First-principles data

HSE06 gives Fe3Ta2Sc [P4/mmm, no. 123] a density of states within about 0.4 eV of the Fermi level of 0.684 states/eV per atom, a spin polarisation near the Fermi level of -21.01 % and a largest spin moment on one atom of 2.960 μB.
HSE06 predicts that Ga3InP2Sb2 [P-4m2, no. 115] (-3% isotropic strain within the (001) plane) has a calculated band gap of 0.79 eV.
PBEsol gives Lu4Ba3O9 [R32, no. 155] (applied [11-20]–[1-100] shear of +5.4%) a lowest optical phonon at the zone centre (negative if imaginary) of 16.51 cm⁻¹, a mean electronic relative permittivity of 4.428 and a long-wavelength refractive index (mean over directions) of 2.104.
rev-vdW-DF2 gives Mo2SSeTe2 [R3m, no. 160] (remark: doubtful: it includes the strain energy of another functional's geometry) an energy of formation of -0.51 eV/atom.
HSE06 predicts that Cd3S2Se [Immm, no. 71] (pressurized to 1 GPa) (remark: without LO-TO splitting) has a top optical phonon of 244 cm-1.
PBEsol predicts that CrLi8 [I4/mmm] has an elastic constant C13 of 14.18 GPa, an elastic constant C33 of 22.87 GPa, an elastic constant C44 of 12.56 GPa, a largest spin moment on one atom of 4.276 μB, a Poisson's ratio (Hill average) of 0.296 and a longitudinal speed of sound in a polycrystal of 5.116 km/s.
MS0 predicts that Mg3HgTe3Se [R3m, no. 160] has an energy of formation of -0.86 eV/atom.
r2SCAN gives Si4As7N [R3, no. 146] an energy of formation of 0.13 eV/atom.
PET-OMat-S (machine-learned potential) gives W4Ti2CN5 [P3m1, no. 156] an energy of formation of -0.68 eV/atom.
r2SCAN predicts that Ga3Pb3Ge2SbO14 [P321, no. 150] has a mean electron mass of 0.51 m_e.
WC predicts that Sn6SiO8 [F-43m, no. 216] has a calculated band gap of 1.29 eV.
PET-OMAD-S (machine-learned potential) predicts that Sc4P3Se [Pm-3m, no. 221] (remark: without LO-TO splitting) has a top optical phonon of 319 cm-1.
PBEsol gives ZnCd3Te4 [R3m, no. 160] a volume of 32.6 Å³/atom.
r2SCAN gives CdZnHg2STe3 [Amm2] a highest zone-centre vibration of the computed cell of 228.5 cm⁻¹ and an energy of mixing from CdHg3STe3 and CdZn3STe3 in the Amm2 structure of 2.569 meV/atom.
r2SCAN gives ZnMg5Se2Te4 [P3m1, no. 156] a hole mass (harmonic mean over directions) of 0.438 m_e.
MS-B86bl predicts that AlYF6 [Fm-3m, no. 225] has a volume of 16.2 Å³/atom.
LDA gives Au4Nb [I4/m, no. 87] a calculated band gap of 0.00 eV.
MACE-MPA-0 (machine-learned potential) predicts that SnNiF6 [R-3, no. 148] (pressurized to 5 GPa) (remark: without LO-TO splitting) has a top optical phonon of 611 cm-1.
TM predicts that AuSrAs [P63/mmc, no. 194] has an energy of formation of -0.89 eV/atom.
vdW-DF-cx predicts that GaAg2Pd2 [Fmmm, no. 69] has a density of states within about 0.4 eV of the Fermi level of 0.273 states/eV per atom.
vdW-DF-cx gives HfTeH2 [R3m] a lowest optical phonon at the zone centre (negative if imaginary) of 134.7 cm⁻¹.
PBEsol gives AuCuCa2N [P4/mmm, no. 123] a volume of 17.9 Å³/atom.
rVV10 predicts that PCl3 [P63] has an elastic constant C33 of 11.08 GPa, an elastic constant C44 of 6.16 GPa and a Poisson's ratio (Hill average) of 0.308.
HSE12 gives CdSe [Fm-3m] (-2% biaxial strain in the (001) plane) (remark: doubtful) a calculated band gap of 0.65 eV. Experiment gives unstrained CdSe (P63mc) a band gap of 1.74 eV (300 K).
PBEsol gives Tl3Fe [P42/mnm, no. 136] a calculated band gap of 0.00 eV.
PBEsol gives RuBaAs [P4/nmm, no. 129] a volume of 27.6 Å³/atom.
PBEsol predicts that IrC [P63/mmc, no. 194] (fixed IrB cell) (remark: doubtful; without LO-TO splitting) has a top optical phonon of 105 cm-1.
PBEsol gives WTa2Si6 [C222, no. 21] (remark: without LO-TO splitting) a top optical phonon of 428 cm-1.
r2SCAN gives InZr4O2Se [P-6m2, no. 187] an energy of formation of -1.65 eV/atom.
rVV10 gives 1T-niobium ditelluride [P-3m1, no. 164] a density of states within about 0.4 eV of the Fermi level of 0.646 states/eV per atom.
Hartree-Fock predicts that BSi2As [I-42d, no. 122] (-0.5% isotropic strain within the (100) plane) has a calculated band gap of 6.03 eV.
PET-MAD-S 1.6 (machine-learned potential) gives Cu2S [Pn-3m] a volume of 19.9 Å³/atom. In the lab, Cu2S (P43212) shows a volume of 15.02 Å³/atom (diffraction).